First-principles data

At the r²SCAN+D4 level, a neutral S interstitial in GaS [R-3m] (under +2.4% of biaxial strain in the (0001) plane, 52-atom cell, S-rich) (remark: doubtful: it includes the strain energy of another functional's geometry) shows a defect formation energy of 1.49 eV. At the GFN1-xTB (tight binding) level, 1T-platinum(IV) selenide (under +2.4% of biaxial strain in the (0001) plane) shows a density of states within about 0.4 eV of the Fermi level of 0.419 states/eV per atom. According to GGA-PBE, the (010) Co1 Fe5 surface [Cmmm, No. 65] (6.0 Å film) has a surface energy of 2.42 J/m2. At the rev-vdW-DF2 level, a sheet of PbSb2Te4 [R-3m] (1 layer) shows an electron affinity of 4.51 eV. At the LDA level, a sheet of HfSSe [P3m1] (4 layers) shows a calculated band gap of 0.50 eV. According to PBEsol0, Sb replacing Si in beta-trisilicon tetranitride [P6$_{3}$/m, No. 176] (1 in 12) has a calculated widest gap near the Fermi level of 2.771 eV and a calculated gap between filled and empty levels of 0.000 eV. Experimentally, undoped Si3N4 (amorphous) has a band gap of 5.0 eV (stoichiometric). According to LDA, the neutral V_Au defect (4-fold site) in CsAuBr3 perovskite [No. 139] (30-atom cell) (remark: doubtful) has a net spin moment of the cell of 0.000 μB and a largest spin moment on one atom of 0.000 μB. According to GGA-PBE, Co1 Pt1 Si2 [P2$_{1}$, No. 4] (remark: doubtful: it includes the strain energy of another functional's geometry) has an energy of formation of -0.37 eV/atom. According to GGA-PBEsol, Sn replacing P (site 1 of 3) in ordered GaP$_{0.75}$As$_{0.25}$ [R3m, No. 160] (1 in 12) (remark: doubtful: the moment doesn't fit the electron count, so bands are partly filled on this k-mesh) has a net spin moment of the cell of 0.556 μB and a largest spin moment on one atom of 0.125 μB. According to GGA-PBE, the (110) zinc-blende aluminum monophosphide surface [F$\bar{4}$3m, No. 216] (9.7 Å film) has a calculated band gap of 1.05 eV. When bulk AlP (zinc blende, F-43m) is measured, the band gap is 2.43 eV (298 K). At the PBE0@PBE level, the (010) Nb1 O5 Ta1 surface [Cm, No. 8] (9.6 Å film) shows an electron affinity of 3.01 eV. At the GGA-PBEsol level, the (110) surface of MoReS2Te2 [Imm2] (10.0 Å film) shows a mean distance to the nearest neighbour of 2.449 Å, a distance between the film's outermost nuclei of 9.160 Å and a shortest distance between two atoms of 2.273 Å. At the GGA-PBE level, an ultrathin sheet of plumbous bromide [Cmce, No. 64] (2 layers) shows an electron affinity of 4.25 eV. According to MACE-MPA-0 (machine-learned potential), Zn replacing Ga (site 2 of 2) in ordered Ga$_{0.6}$Al$_{0.4}$As [Cm, No. 8] (1 in 9) has a substitution energy of 0.44 eV. According to PBE+D3(BJ), the (010) ordered Mg$_{0.5}$Zn$_{0.5}$O surface [Pmmn, No. 59] (8.5 Å film) has an ionization energy of 5.16 eV. At the GGA-PBE level, a (0001) film of Co (about 12 Å thick, with Cu for the outermost Co) shows a density of states within about 0.2 eV of the Fermi level of 0.758 states/eV per atom, a spin polarisation near the Fermi level of -55.78 % and a largest spin moment on one atom of 1.651 μB. According to PBE0@PBE, an ultrathin sheet of ordered W$_{0.5}$Mo$_{0.5}$Se$_{2}$ [Pmma, No. 51] (2 layers) has a calculated band gap of 2.33 eV. When W0.5Mo0.5Se2 (monolayer, P63/mmc) is measured, the optical gap is 1.57 eV (monolayer, 300 K, photoluminescence). According to PBE0@PBE, ordered Hg$_{0.5}$Zn$_{0.5}$S [P3m1, No. 156] has a calculated widest gap near the Fermi level of 2.314 eV and a calculated gap between filled and empty levels of 2.314 eV. At the MACE-MPA-0+D3(BJ) (machine-learned potential) level, the (110) surface of Mg4ZnO5 [I4/mmm] (8.5 Å film) shows a surface energy of 1.16 J/m2. According to GGA-PBE, Ge1 Hf1 N4 O2 Si2 [P1, No. 1] (remark: doubtful) has a mean electron mass of 1.06 m_e. According to HSE, ordered CdSe$_{0.5}$Te$_{0.5}$ [P3m1, No. 156] has a calculated smallest direct gap of 0.991 eV. According to r²SCAN, a neutral vacant Al site in Al1 In1 O4 Zn1 [R3m, No. 160] (49-atom cell, from the pure elements) has a defect formation energy of 11.70 eV. At the GGA-PBE level, the (001) ullmannite-type PdSbS surface (6.3 Å film) shows a surface energy of 0.45 J/m2. According to GGA-PBEsol, Nb1 O8 Ta1 W2 [Cmm2, No. 35] has a lowest optical phonon at the zone centre (negative if imaginary) of 112.3 cm⁻¹. At the GGA-PBEsol level, the (110) CuAu-type NaBi surface (7.2 Å film) shows a surface energy of 0.46 J/m2. According to GGA-PBEsol, the (110) surface of Fe2CoMn [P4/mmm] (7.8 Å film) has a net moment of 2.09 μB/atom. According to GGA-PBE, neutral O at an interstitial site in Mo1 S3 Se1 W1 [P3m1, No. 156] (24-atom cell, from the pure elements) (remark: doubtful: it includes the strain energy of another functional's geometry) has a defect formation energy of 2.05 eV. According to GGA-PBE, the (110) Co1 Fe2 Ni1 surface [Pmmm, No. 47] (6.2 Å film) has a density of states within about 0.2 eV of the Fermi level of 0.906 states/eV per atom, a spin polarisation near the Fermi level of -73.71 % and a largest spin moment on one atom of 2.862 μB. According to HSE, Ge1 Sb2 Se4 [R3m, No. 160] (remark: doubtful: the step to a band edge, which was taken from another method's bands, may not hold here) has a calculated smallest direct gap of 0.327 eV. According to r²SCAN, Ni replacing Cr in Al1 Cr4 Cu1 S8 [I$\bar{4}$m2, No. 119] (1 in 8) (remark: doubtful: it includes the strain energy of another functional's geometry) has a substitution energy of 2.02 eV. At the LDA level, C1 Ge1 Si2 [P3m1, No. 156] (remark: doubtful) shows a density of states within about 0.4 eV of the Fermi level of 0.147 states/eV per atom. According to SevenNet-l3i5 (machine-learned potential), Ir1 O4 W1 [Cmmm, No. 65] has a shear modulus (Hill average) of 78.29 GPa and a Young's modulus (Hill average) of 208.3 GPa.